1. HgI (I4/mmm, No. 139): evGW0@r2SCAN calculated band-gap energy 3.14 eV; vs lab value: band gap 2.37 eV (at 300 K, by optical absorption, on a single crystal)
2. RbKCdO2 (I4mm, No. 107), +1.5% equibiaxial strain in (001): LDA calculated Eg (direct) 1.617 eV